Mn3Ni2N [P4132] by r²SCAN -> crystal density 7.45 g/cm^3, energy relative to competing phases 98 meV/atom, E$_{coh}$ 4.27 eV per atom, density of states at the Fermi level 0.51 per eV per atom
Ca$_{6}$MnBi$_{3}$N$_{2}$ [I4/mmm, no. 139] by r²SCAN+rVV10 -> bulk elastic modulus 55 GPa
Zn$_{3}$ZrS$_{5}$ [Pmma, no. 51] by r²SCAN -> formation energy -1.19 eV per atom
CuReN$_{2}$ [P6$_{3}$/mmc, no. 194] by r²SCAN -> rigidity modulus 116 GPa, elastic modulus (E) 306 GPa
Ta2RuSi [P42/n], (110) surface by r²SCAN -> surface energy 2.36 J/m²
Pd$_{2}$HgPb [Fm$\bar{3}$m, no. 225] by the RPA on the bulk modulus (on r²SCAN's orbitals) -> B$_{0}$ (RPA) 119 GPa
T2-MgAl$_{2}$C$_{2}$ by r²SCAN -> rigidity modulus 101 GPa, elastic modulus (E) 245 GPa
WOI$_{2}$ [P$\bar{1}$, no. 2] by HSE06+D3 -> formation energy -0.70 eV per atom
Na$_{2}$FeSc$_{3}$O$_{7}$ [P6$_{3}$/mmc, no. 194] by r²SCAN+U, by a search for non-collinear orders -> net moment μ$_{net}$ with unconstrained spin directions 0.00 μB per formula unit
Ta2Au2Ge [I4/mmm] by r²SCAN -> atomic volume 16.9 Å^3/atom
Mn$_{4}$Al$_{11}$ [P$\bar{1}$, no. 2] by r²SCAN -> maximum magnetic moment on an individual atom 2.62 Bohr magnetons, magnetization 0.12 T, Fermi-level spin polarization magnitude 10 %
GeRuSiO$_{6}$ [P2$_{1}$, no. 4] by r²SCAN -> atomic volume 11.9 Å^3/atom
W$_{2}$AlB$_{2}$ [Cmmm, no. 65], (0 4 1) slab by GGA-PBEsol -> work function φ 4.75 eV
Hf$_{2}$NbO$_{6}$ [P2$_{1}$/c, no. 14] by HSE -> atomic volume 11.6 Å^3/atom
Ti$_{5}$Co$_{2}$AlC$_{5}$ [P4/mmm, no. 123] by GGA-PBEsol -> rigidity modulus 150 GPa, elastic modulus (E) 371 GPa
ThMnCoSn2 [P4/nmm], (102) surface by r²SCAN -> work function φ 3.87 eV
Ca$_{3}$Hf$_{2}$Ge [Fd$\bar{3}$m, no. 227] by r²SCAN -> maximum magnetic moment on an individual atom 0.65 Bohr magnetons, magnetization 0.00 T, Fermi-level spin polarization magnitude 0.00 %, E(lowest non-FM order) − E(FM) -349 meV per magnetic atom
SrHgSb$_{2}$O$_{7}$ [Imma, no. 74] by HSE -> magnetic moment 0.00 μB per atom
PbWS$_{4}$ [I4$_{1}$/a, no. 88] by r²SCAN+rVV10 -> calculated bandgap energy 1.07 eV
AgSbTeSe [R3m, no. 160] by r²SCAN+rVV10 -> atomic volume 25.6 Å^3/atom
CoS2 [Pa-3] by r²SCAN+rVV10 -> maximum magnetic moment on an individual atom 1.04 Bohr magnetons, magnetization 0.28 T, Fermi-level spin polarization magnitude 100 %, E(lowest non-FM order) − E(FM) 73.2 meV per magnetic atom; vs experiment: ordered moment = 0.9 μB (pyrite type, for Co, neutron diffraction and NMR), saturation moment per atom = 0.293 μB (pyrite)
MgB$_{3}$N$_{3}$Se [P$\bar{1}$, no. 2] by the RPA on formation and cohesion (on r²SCAN's orbitals) -> RPA cohesive energy 5.68 eV per atom, RPA-calculated E$_{form}$ -1.32 eV per atom
indium sulfide (In$_{2}$S$_{3}$) [R3m, no. 160] by r²SCAN+rVV10 -> atomic volume 23.9 Å^3/atom; vs experiment: In2S3 (R-3c): volume = 21.83 Å³/atom (diffraction)
InMoO$_{3}$ [R32, no. 155] by r²SCAN+U -> bulk elastic modulus 187 GPa